First-principles data

Within r2SCAN+rVV10, SrLa2Se4 (space group I-42d) is found to have a theoretical least direct gap of 2.25 eV. BiGaSe (space group Pnma) was studied in HSE06 hybrid DFT, where its theoretical least direct gap equals 1.13 eV and its theoretical band gap with spin-orbit coupling equals 0.44 eV. Within HSE06 hybrid DFT, monoclinic CaLaCrMoO6 (space group Pc) is found to have a theoretical least direct gap of 1.57 eV. Fe2GeO4 (space group Fd-3m) was studied in HSE06 hybrid DFT, where its theoretical least direct gap equals 2.15 eV, its density equals 5.52 g/cm³ and its energy above competing phases equals -26 meV/atom. As measured, it has an optical gap of 2.3 eV (spinel, single crystal, approximate, optical absorption edge) and a density of 5.51 g/cm³ (spinel, calculated from cell). Within HSE06 hybrid DFT, rhombohedral Nd3ErO6 (space group R-3) (remark: 4f levels left out) is found to have a theoretical least direct gap of 5.53 eV and a theoretical band gap with spin-orbit coupling of 5.48 eV. Within HSE06 hybrid DFT, Cu2BeSiTe4 (space group I-42m) is found to have a theoretical least direct gap of 1.05 eV. Within HSE06 hybrid DFT, Cs2AgBiCl6 double perovskite (space group Fm-3m) is found to have a theoretical least direct gap of 3.81 eV. Within HSE06 hybrid DFT, wolframite-type ScTaO4 is found to have a theoretical least direct gap of 5.86 eV and a theoretical band gap with spin-orbit coupling of 5.84 eV. cubic Cs2HgTe (space group Fm-3m) was studied in HSE06 hybrid DFT, where its theoretical least direct gap equals 2.65 eV and its theoretical band gap with spin-orbit coupling equals 2.20 eV. cubic Pb2MgTeO6 was studied in HSE06+D3, where its theoretical least direct gap equals 4.22 eV, its theoretical band gap with spin-orbit coupling equals 3.82 eV, its density equals 8.94 g/cm³ and its energy above competing phases equals -10 meV/atom. monoclinic Sr2P2Se6 (space group P21/c) was studied in HSE06 hybrid DFT, where its theoretical least direct gap equals 3.18 eV. Within HSE06 hybrid DFT, rhombohedral InAsTe3 (space group R3m) is found to have a theoretical least direct gap of 1.11 eV and a theoretical band gap with spin-orbit coupling of 0.23 eV. tetragonal MgHfN2 (space group I41/amd) was studied in HSEsol, where its theoretical least direct gap equals 1.67 eV, its density equals 8.75 g/cm³ and its energy above competing phases equals -147 meV/atom. Within HSE06 hybrid DFT, FeCH3PO3·H2O (space group P21) is found to have a theoretical least direct gap of 4.13 eV. Within HSE06 hybrid DFT, monoclinic La2OS2 (space group P21/c) is found to have a theoretical least direct gap of 3.42 eV, a density of 5.26 g/cm³ and an energy above competing phases of 0 meV/atom. Within r2SCAN meta-GGA, 3R-MoSe2 (space group R3m) is found to have a theoretical least direct gap of 1.51 eV and a theoretical band gap with spin-orbit coupling of 1.19 eV. In the lab, MoSe2 (P63/mmc) shows a smallest direct gap of 1.47 eV (single crystal, optical absorption). In the lab, MoSe2 (R3m) shows an optical gap of 1.54 eV (nanostructure, 1 layer, photoluminescence). Within HSE06 hybrid DFT, orthorhombic Pb3O2I2 (space group Pnma) is found to have a theoretical least direct gap of 3.10 eV and a theoretical band gap with spin-orbit coupling of 2.61 eV. trigonal MgZnTeS (space group P3m1) was studied in HSE06 hybrid DFT, where its theoretical least direct gap equals 2.46 eV and its theoretical band gap with spin-orbit coupling equals 2.16 eV. Within HSE06 hybrid DFT, monoclinic Zr4O5N2 (space group Cm) is found to have a theoretical least direct gap of 3.46 eV and a theoretical band gap with spin-orbit coupling of 3.46 eV. Within HSE06 hybrid DFT, hexagonal Al5C3N (space group P63mc) is found to have a theoretical least direct gap of 2.44 eV. Within HSE06 hybrid DFT, monoclinic GdB2O4F (space group P21/c) is found to have a theoretical least direct gap of 7.02 eV and a theoretical band gap with spin-orbit coupling of 6.73 eV. Within HSE06 hybrid DFT, MgZnSe2 (space group R3m) is found to have a theoretical least direct gap of 2.68 eV, a density of 4.15 g/cm³ and an energy above competing phases of 18 meV/atom. Within HSE06 hybrid DFT, orthorhombic ScVO4 (space group Cmcm) is found to have a theoretical least direct gap of 4.64 eV. When ScVO4 (I41/amd) is measured, the optical gap is 3.49 eV (77 K, lowest band of the luminescence excitation spectrum). Within r2SCAN+rVV10, tetragonal Cu2MgSiTe4 (space group I-42m) is found to have a theoretical least direct gap of 1.10 eV.